{"compound": "SnNb2O6", "space_group": "C2/c", "experimental value": "optical gap = 2.33 eV (roughly, with about 2.45 eV in most powders from a flux, at an unstated temperature, by diffuse reflectance)", "method": "DD-RSH-CAM", "calculated energy gap [eV]": 2.83}
{"compound": "skippenite (Bi2Se2Te)", "space_group": "R-3m", "experimental value": "Bi2Se2Te (alloy, R-3m): band gap = 0.25 eV (ARPES at 10-80 K)", "method": "SCAN+rVV10", "calculated energy gap [eV]": 0.69}